Calculations on the (010) surface of RbLiCd3O4 (space group Cm) (7.3 Å film) with r2SCAN yield a theoretical direct gap E_g,dir of 1.434 eV.
Calculations on GaCr₈Ta₃ (space group P3m1) with r2SCAN yield a lattice parameter a of 4.830 Å and a c of 7.943 Å.
With r2SCAN, we obtain for the (010) face of In₂Mg (space group Cm) (5.0-Å-thick slab) a γ_surf of 0.5 J/m^2.
Calculations on a Bi-for-Ta substitution (Bi(Ta)) in PdTa (space group P4/nmm) (substituted fraction x = 1/16) with HSE06 yield an electronic DOS in a window of about ±0.4 eV centered on the Fermi energy of 0.368 states/eV per atom.
With r2SCAN, we obtain for Ni₉LaMg₂ (space group R-3m) a lattice parameter a of 4.867 Å and a c of 23.52 Å. When Ni9LaMg2 (R-3m) is measured, a = 4.924 Å (LaMg2Ni9 type).
With PBEsol, we obtain for the (10-11) face of SrO (space group P6₃/mmc) (11.9-Å-thick slab) a theoretical direct gap E_g,dir of 1.933 eV. Measurements on bulk SrO (NaCl type, Fm-3m) find a smallest direct gap of 5.79 eV (single crystal, 2 K, direct gap at X point).
With r2SCAN, we obtain for a Hf-for-Zr substitution (Hf(Zr)) (site 2 of 2) in WTa₂Zr₂C₅ (space group Cm) (substituted fraction x = 1/6) a substitutional energy of -0.1 eV.
Calculations on the (100) face of Pb₂CsF₅ (space group I4/mmm) (4.7-Å-thick slab) with HSE06 yield a mean nearest-neighbour distance of 2.353 Å, a z_max − z_min of the slab's atomic positions of 3.296 Å and a closest atom–atom distance of 2.139 Å.
Calculations on a C-for-N substitution (C(N)) (3-fold site) in Hf₃N₂O₃ (space group Cmc2₁) (substituted fraction x = 1/8) with PBEsol yield a substitutional energy of 4.8 eV.
Calculations on the (11-20) surface of Mg2CdHgSe4 (space group P3m1) (4.3 Å film) with N12 (remark: doubtful: it includes the strain energy of another functional's geometry) yield a γ_surf of 0.2 J/m^2.
With PBEsol, we obtain for Br substituting for O (site 2 of 4) in InCuGa2O4 (space group P-1) (1 in 16) an electronic DOS in a window of about ±0.4 eV centered on the Fermi energy of 0.118 states/eV per atom.
With LDA, we obtain for the (11-20) face of LiNbO3-type TiMgO₃ (10.1-Å-thick slab) an E_vac − E_CBM of 4.4 eV.
With HSE06, we obtain for the (001) face of TaTiO₄ (space group P2/c) (7.5-Å-thick slab) (remark: doubtful) an E_vac − E_CBM of 3.6 eV.
With PBEsol+DMFT, we obtain for Cu₃GeO₄ (space group Pmn2₁) a max. long-lived d moment (PM state) of 0.003 Bohr magnetons, a largest instantaneous d-shell magnetic moment of 0.218 Bohr magnetons and a QP mass enhancement of 1.000.
Calculations on neutral interstitial O (Oᵢ) in AlGa₂Te₃ (space group C2/m) (calculated in a cell of 36 atoms) with HSE06+D3(BJ) yield a theoretical widest DOS gap near the Fermi level E_F of 1.966 eV and a theoretical ε(lowest unoccupied) − ε(highest occupied) of 1.966 eV.
With r2SCAN, we obtain for BeSiP₂ (space group Pmn2₁) a Debye temperature derived from elastic moduli of 701.5 K.
Calculations on the (010) face of YLa₅Sb₆ (space group C2/m) (6.8-Å-thick slab) with r2SCAN yield a vacuum work function of 3.5 eV.
With r2SCAN, we obtain for In₂Ba₃O₆ (space group I4/mmm) a lattice parameter a of 4.203 Å and a c of 21.65 Å. Experimentally, In2Ba3O6 (I4/mmm) has a = 4.192, c = 21.689 Å (diffraction).
Calculations on a neutral La self-interstitial (Laᵢ) in NbZr₂LaO₈ (space group I-4) (24-atom supercell, elemental reference states) with SevenNet-0 (machine-learned potential) yield an E_f of 2.5 eV.
With r2SCAN, we obtain for In₈AuPd₆ (space group R-3) an electronic DOS in a window of about ±0.4 eV centered on the Fermi energy of 0.347 states/eV per atom.
Calculations on the (11-20) face of SnAg₃Mg₄ (space group R-3m) (9.5-Å-thick slab) with r2SCAN (remark: doubtful) yield an electronic DOS in a window of about ±0.2 eV centered on the Fermi energy of 0.326 states/eV per atom.
With PBEsol, we obtain for Sn₂Ag₄Au₃ (space group C2/m) (remark: without LO-TO splitting) a highest optical phonon frequency at Γ of 142 cm^-1.
With r2SCAN, we obtain for a Zn-for-Ga substitution (Zn(Ga)) (4-fold site) in Ga₂Au₂Y (space group Cmme) (substituted fraction x = 1/12) a substitutional energy of 0.1 eV.
Calculations on AgMgBa (space group P4/nmm) with PBEsol (remark: without LO-TO splitting) yield a highest optical phonon frequency at Γ of 209 cm^-1.